Computed values

When C20H14N2 (P-1) at ambient pressure is measured, the volume is 9.23 Å³/atom (293 K, diffraction). At the r²SCAN+D3(BJ)-ATM level, C20H14N2 (P-1) (at 3 GPa) shows a volume of 8 Å3/atom.

At the r²SCAN level, orthorhombic Ta11W (#65) shows a volume of 18 Å3/atom.

According to HSE06, Ta4Pd (I4/m) has a volume of 17 Å3/atom.

According to LDA, Heusler Co2FeSi has a volume of 10 Å3/atom.

At the r²SCAN level, monoclinic Sn3Hg3Se2Te4 (#12) (C2/m order with 33% unlike pairs) shows a volume of 28 Å3/atom.

According to SevenNet-l3i5 (machine-learned potential), tetragonal TiW7 (#123) has a volume of 16 Å3/atom.

At the SevenNet-l3i5 (machine-learned potential) level, tetragonal ordered Cd0.25Hg0.5Zn0.25Te (#82) shows a volume of 35 Å3/atom.

According to PBEsol, cubic Mn6FeGaO2 (#225) (remark: doubtful: the run may have ended in a false, metastable or unconverged electronic or spin state) has a volume of 11 Å3/atom.

At the r²SCAN level, Pt2Al3 (P63/mmc) shows a volume of 17 Å3/atom.

At the PBEsol level, orthorhombic InNbCl5 (#74) shows a volume of 32 Å3/atom.

According to MACE-MPA-0 (machine-learned potential), tetragonal Co3Pt5 (#123) has a volume of 14 Å3/atom.

In the lab, unstrained Pt (Fm-3m) shows a volume of 15.09 Å³/atom (diffraction). According to PET-MAD-S 1.6 (machine-learned potential), fcc Pt (-3.6% uniaxial strain along [001]) has a volume of 15 Å3/atom.